DFT results

Formula  Space group  System  Theory  Remark  Result  experiment
trigonal TiSn₃S₅Se₃  P3m1  -  rVV10  -  formation energy -0.61 eV per atom  -
rhombohedral AlInO₃  R32  +0.8% biaxial strain in the (11-20) plane  DFT (PBEsol)  -  volume per atom 10.7 A^3/atom  -
tetragonal AlInN₂  P-4m2  -  DFT (PBE)  -  volume per atom 13.1 A^3/atom  -
Sb4SeS5  P21/m  -  DFT (PBEsol)  -  hole conductivity effective mass (directional harmonic mean) 1.457 mₑ  -
SnV3Ge4  P-43m  -  DFT (r2SCAN)  -  electronic density of states near the Fermi level (within about 0.2 eV) 0.794 states/eV per atom; spin polarization near EF 98.29 %; largest atomic spin magnetic moment 1.208 μB  -
orthorhombic WTaO₄  Cmmm  -1% biaxial strain in the (001) plane  DFT (PBE)  -  a-axis lattice constant 6.984 angstrom; unit-cell parameter b 7.027 angstrom; lattice constant c 2.813 angstrom; density 10.32 g/cm3; nearest-neighbor distance averaged over all atoms 1.997 angstrom; shortest Ta–neighbor distance in the first coordination shell 2.017 angstrom  -
tetragonal CuH₂N  I-4  at 2 GPa  DFT (r2SCAN)  -  density 3.401 g/cm3; nearest-neighbor distance averaged over all atoms 1.261 angstrom; Cu-site bond distance averaged over the first neighbor shell 2.550 angstrom  -
cubic PdPtSi  F-43m  -  DFT (PBEsol)  -  calculated E_gap 0.00 eV  -
orthorhombic B₃PAs₂  Imm2  +1.6% biaxial strain in the (100) plane  GFN1-xTB (tight binding)  -  strain energy Es 7.617 meV per atom; avg. in-plane stress (+ = tension) 5.836 GPa  -
Zn4Sn2SiGeN8  P1  -3% biaxial strain in the (001) plane, other dimensions held  PW91  -  hole conductivity effective mass (directional harmonic mean) 0.509 mₑ  -
rhombohedral Ti₄TaC₅  R-3m  +1.5% biaxial strain in the (0001) plane, other dimensions held  DFT (PBE)  -  calculated E_gap 0.00 eV  -
trigonal Zn₃MgO₄  P3m1  +2.4% biaxial strain in the (11-20) plane, other dimensions held  PET-OMat-S (machine-learned potential)  -  lowest ω_opt(Γ) (< 0 if imaginary) 76.35 cm^-1  -
CoAuSi2  Pmn21  -  SevenNet-l3i5 (machine-learned potential)  -  formation energy -0.10 eV per atom  -
B2 CdCa  Pm-3m  -  DFT (PBEsol)  -  formation energy -0.36 eV per atom  -
TaMoS₄  -  nanosheet  DFT (LDA)  -  electronic density of states near the Fermi level (within about 0.2 eV) 0.449 states/eV per atom  -
orthorhombic AlInPSb  Pmm2  -1% biaxial strain in the (001) plane  DFT (PBE)  -  strain energy Es 1.639 meV per atom; avg. in-plane stress (+ = tension) -0.850 GPa  -
NbSnS3Se  P3m1  -  PET-MAD-S 1.6 (machine-learned potential)  doubtful: it includes the strain energy of another functional's geometry  formation energy -0.76 eV per atom  -
WSi  Cmmm  -  DFT (r2SCAN)  -  formation energy 0.26 eV per atom  -
monoclinic Ni₂Ti₂GeSi₃  Pm  +2% uniaxial strain along [100]  MACE-MPA-0 (machine-learned potential)  -  strain energy Es 2.118 meV per atom; uniaxial stress (tension positive) 2.470 GPa  -
TaNb5P6  Imm2  -1.2% biaxial strain in the (010) plane  optB88-vdW  -  electronic density of states near the Fermi level (within about 0.4 eV) 0.252 states/eV per atom  -
Cu  Fm-3m  -  DFT (PBEsol)  -  electronic density of states near the Fermi level (within about 0.2 eV) 0.296 states/eV per atom; Fermi-surface average of vF 10.98 10⁵ m/s; isotropic shear modulus μ (Hill approximation) 58.56 GPa; Hill-averaged Young's modulus 157.1 GPa; elastic stiffness c11 204.5 GPa; elastic stiffness c12 144.8 GPa  shear modulus = 45.5 GPa (polycrystal, 291 K, worked, oscillation method), Young's modulus = 120 GPa (fcc), C11 = 168.4 GPa (single crystal, 300 K), C12 = 122 GPa
tetragonal HgZnI₄  P-4m2  -2.4% uniaxial strain along [100]  SevenNet-0+D3(BJ) (machine-learned potential)  -  strain energy Es 1.699 meV per atom; uniaxial stress (tension positive) -0.599 GPa  -
tetragonal SnPb₄Se₅  I4/mmm  -0.8% biaxial strain in the (001) plane  DFT (LDA)  -  strain energy Es 1.791 meV per atom; avg. in-plane stress (+ = tension) -1.341 GPa  -
trigonal B₂NP  P3m1  -  DFT (PBE)  -  hole conductivity effective mass (directional harmonic mean) 0.326 mₑ; isotropic shear modulus μ (Hill approximation) 185.4 GPa; Hill-averaged Young's modulus 431.6 GPa; elastic stiffness c11 444.0 GPa; elastic stiffness c12 94.10 GPa  -